Calculated properties

PBE+rVV10L predicts that CdI2-type Br2Mg [P-3m1, no. 164] has a V/N of 27.4 Å3/atom. DFT (PBEsol) predicts that HfMo3N4 [P4/mmm, no. 123] has a formation energy of -0.65 eV/atom. revPBE predicts that Ba4Hf2O12TiZr [I4mm, no. 107] (under uniaxial strain of -1.5% in the [100] direction) has a conduction-band effective mass of 0.75 m_e. DFT (PBE) gives O2Sn [I4/m, no. 87] a conduction-band effective mass of 0.30 m_e. Experimentally, O2Sn (P42/mnm) has an electron mass of 0.3 m_e (density-of-states). DFT (r2SCAN) predicts that Pd3IrPt2Ge3 [Pm] (+1.5% biaxial strain in the (010) plane) has an electronic density of states near the Fermi level (within about 0.2 eV) of 0.324 states/eV per atom and a mean in-plane stress (negative in compression) of 2.549 GPa. HSE06@PBE gives Al6P5As [P3m1] (at 1 GPa) a calculated energy gap of 1.96 eV. hybrid DFT (HSE06) predicts that zinc-blende GeSi (uniaxial strain ∥ [111]: +2%, transverse dimensions constant) has a calculated direct gap E_g,dir of 2.223 eV. DFT (PBEsol) predicts that AlInN6Sc3Y [Pmm2, no. 25] has a V/N of 11.6 Å3/atom. PBE+D3(BJ) gives zinc-blende GaP [F-43m] an energy relative to wurtzite of -11.06 meV/atom. WC predicts that Hf2Zr2C3N [R-3m] (+1.6% biaxial strain in the (10-10) plane) has an electronic density of states near the Fermi level (within about 0.2 eV) of 0.176 states/eV per atom. PBE+D3(BJ) predicts that Mo3S8W [Pmm2, no. 25] ((010) in-plane biaxial strain of -2.4%) has a unit cell dimension a of 3.074 angstrom, a length of lattice vector b of 12.19 angstrom, a cell parameter along the c axis of 5.324 angstrom, a calculated density of 6.064 g/cc, a mean NN distance of 2.385 angstrom and a distance from tungsten to the closest atom in its first coordination shell of 2.386 angstrom. DFT (PBE) gives tetragonal BaTiO3 [P4mm] (-1.5% biaxial strain in the (100) plane) a V/N of 13.2 Å3/atom. When unstrained BaTiO3 (P4mm) is measured, the volume is 12.81 Å³/atom (298 K, diffraction). CHGNet 0.3.0 (machine-learned potential) predicts that IrRu4 [P-3m1, no. 164] (under uniaxial strain of -0.5% in the [0001] direction) has a V/N of 14.1 Å3/atom. MACE-MPA-0 (machine-learned potential) predicts that CHf2N2Zr [I4/mmm, no. 139] (remark: without LO-TO splitting) has a highest-frequency Γ mode without LO–TO splitting of 484 cm-1. DFT (PBEsol) predicts that La2O7Si2 [P2_1/m, no. 11] has a V/N of 14.6 Å3/atom. In experiments on La2O7Si2 (P-1), the volume is 13.17 Å³/atom (diffraction). GLLB-SC gives HfO8Ti3 [Cmmm, no. 65] ((010) in-plane biaxial strain of -0.75%) a calculated energy gap of 4.05 eV. DFT (PBE) gives Se4SnZr [P-4m2, no. 115] a V/N of 26.2 Å3/atom. DFT (PBEsol) gives a two-dimensional crystal of BiSe2TaTe2 (remark: doubtful) an electronic density of states near the Fermi level (within about 0.2 eV) of 0.361 states/eV per atom. PET-OMAD-S+D3(BJ) (machine-learned potential) gives GaInSb2 [P3m1, no. 156] (under uniaxial strain of -1.5% in the [0001] direction) a strain-induced change in total energy of 1.550 meV/atom and a σ_uniaxial (tensile > 0) of -1.132 GPa. DFT (PBEsol) gives CuLiS [F-43m, no. 216] a V/N of 13.7 Å3/atom. DFT (PBEsol) predicts that AsSbSnZn [R3m, no. 160] (under uniaxial strain of -2% in the [1-100] direction) has an electronic density of states near the Fermi level (within about 0.2 eV) of 0.064 states/eV per atom, a strain-induced change in total energy of 2.623 meV/atom and a σ_uniaxial (tensile > 0) of -1.485 GPa. PET-OMAD-S (machine-learned potential) gives Al4AsP2Sb [Cm, no. 8] a lowest zone-centre optic mode frequency (negative when imaginary) of 61.52 cm-1. rigid-ion Morse (force field) predicts that MgO4Zn3 [P3m1, no. 156] ((0001) in-plane biaxial strain of -2.4%) has a V/N of 11.5 Å3/atom. DFT (PBEsol) gives CaGaO6SrTa [I-4, no. 82] a formation energy of -2.87 eV/atom. DFT (PBEsol) gives GaAl5N3P3 [Cm] (+1% biaxial strain in the (001) plane) a strain-induced change in total energy of 1.545 meV/atom and a mean in-plane stress (negative in compression) of 1.728 GPa. PET-OMAD-S+D3(BJ) (machine-learned potential) predicts that Ga3InS3Se [P3m1, no. 156] (uniaxial strain ∥ [0001]: -3%, transverse dimensions constant) has a strain-induced change in total energy of 4.103 meV/atom and a σ_uniaxial (tensile > 0) of -2.169 GPa. rev-vdW-DF2 predicts that C2Ge2Si3Sn [Pmm2, no. 25] ((001) in-plane biaxial strain of +3%, no out-of-plane cell relaxation) has an electronic density of states near the Fermi level (within about 0.2 eV) of 0.239 states/eV per atom. DFT (PBEsol) gives AlCuO2 [Pna2_1, no. 33] ((010) in-plane biaxial strain of +1%) a largest Al–ligand distance in the first coordination shell of 1.793 angstrom and a (010) out-of-plane strain of -1.039 %. DFT (r2SCAN) predicts that NiAs-type STi ((0001) in-plane biaxial strain of +0.75%) has a lowest zone-centre optic mode frequency (negative when imaginary) of 242.1 cm-1. EAM (force field) predicts that Cu5Ni2 [C2/m, no. 12] ((001) in-plane biaxial strain of -3%) has a strain-induced change in total energy of 14.57 meV/atom and a mean in-plane stress (negative in compression) of -6.997 GPa. vdW-DF predicts that CuO2 [Cmcm, no. 63] has a V/N of 10.1 Å3/atom. In experiments on CuO2 (Fmmm), the volume is 18.93 Å³/atom (diffraction). DFT (LDA) predicts that Ga4P3N [Cm] has a calculated energy gap of 0.00 eV.